## Y3CuO in Cmcm, (100) surface, 7.1 Å film
r²SCAN results
work function Φ: 2.83 eV

## La4AgAl in P4/mmm, neutral Al-on-La antisite (next to 4 Ag, 1 Al and 9 La), 24-atom cell
BEEF-vdW results
electronic density of states near the Fermi level (within about 0.4 eV): 1.222 states/eV per atom

## Ti10ON in #2
PBEsol+DMFT results
highest long-lived on-site d-electron moment in the paramagnetic (PM) phase: 0.134 μB
max. d-shell μ_inst: 1.652 μB
quasiparticle mass enhancement factor m*/mb: 1.236

## intermetallic Sr2CaIr(010) surface in #62, slab thickness = 14.5 Å
PET-OMat-S (machine-learned potential) results
surface energy: 0.30 J/m^2

## CuZnOS in P3m1, (11-20) surface, 6.6 Å film
vdW-DF2 results
work function Φ: 6.02 eV

## InClBr2 in #1
B1WC results
calculated max. energy gap near EF: 3.880 eV
calculated highest occupied to lowest unoccupied eigenvalue gap: 3.880 eV

## Ba2ZnBi2 in Cmc21
r²SCAN results
volume per atom: 38.5 A^3/atom
experiment: Ba2ZnBi2 (Ibam): volume 36.96 Å³/atom (200 K, diffraction)

## Cr5Mn in C2/m, (110) surface, 10.6 Å film
GAM results
work function Φ: 3.88 eV

## intermetallic MgZrNi2(010) surface in #38, slab thickness = 5.0 Å
r2SCAN+rVV10 results
calculated electronic band gap: 0.00 eV

## PdAu2Cu2Zn2 in C2/m
HSE12s results
electronic density of states near the Fermi level (within about 0.4 eV): 0.241 states/eV per atom

## intermetallic Rh8Cu in #139
r²SCAN results
lattice parameter a: 8.026 Å
cell length c: 3.789 Å
density: 12.07 g/cc
average distance from each atom to its closest neighbor: 2.664 Å
minimum interatomic distance: 2.659 Å

## Ag4Al3InSe8 (silver aluminum indium selenide) in #5
HSE results
enthalpy of formation: -0.72 eV per atom

## Ga2Al2NP3 in #156
SevenNet-l3i5+D3(BJ) (machine-learned potential) results
G_VRH: 32.04 GPa
Young's modulus E in the Hill approximation: 86.06 GPa
elastic stiffness coefficient c11: 125.2 GPa
elastic stiffness coefficient c12: 81.87 GPa
elastic stiffness coefficient c13: 54.76 GPa
elastic stiffness coefficient c33: 195.1 GPa

## intermetallic PdAuSnBi in #156, neutral gold-on-palladium antisite (AuPd), 36-atom simulation cell
HSE results
electronic density of states near the Fermi level (within about 0.4 eV): 0.368 states/eV per atom

## YCuAl in P31m, Pb substituting for Al, 1 in 9
optB88-vdW results
remark: doubtful: it includes the strain energy of another functional's geometry
substitution energy: 0.75 eV

## La5Pd2Ga in Fmmm, neutral La vacancy (14-fold site), 32-atom cell
HSE results
electronic density of states near the Fermi level (within about 0.4 eV): 0.831 states/eV per atom

## Ca4Zn3Sn in R-3m, (10-10) surface, 7.5 Å film
GGA-PBEsol results
work function Φ: 3.05 eV

## Hf8C3N3S2 in #164, neutral carbon monovacancy (VC) (site 2 of 2), 48-atom cell, chemical potentials of the pure elements
HSE results
remark: doubtful: it includes the strain energy of another functional's geometry
energy of formation: 2.16 eV

## VRh3 in P63/mmc, (0001) surface, 10.7 Å film
OFR2 results
work function Φ: 4.98 eV

## intermetallic WCo2Ni in #139
mBEEF results
electronic density of states near the Fermi level (within about 0.4 eV): 0.978 states/eV per atom

## MgCuP (magnesium copper phosphide) in #129, (001)-oriented surface, slab thickness = 6.1 Å
sX-LDA results
ionization potential (IP): 3.65 eV

## AgBO2 in I-42d
SevenNet-l3i5 (machine-learned potential) results
bulk modulus B: 207 GPa

## YScHf2P4 (yttrium scandium hafnium phosphide) in #10, substitutional antimony on the phosphorus site (SbP) (next to 3 Hf, 1 Sc and 2 Y), 1/16 substitution
PET-OMAD-S (machine-learned potential) results
substitution energy: 2.03 eV

## Ag2CuInSe4 (silver copper indium selenide) in #121, (100)-oriented surface, slab thickness = 3.6 Å
HSE results
remark: doubtful: this k-mesh is coarse for a metal
CBM depth below vacuum: 5.50 eV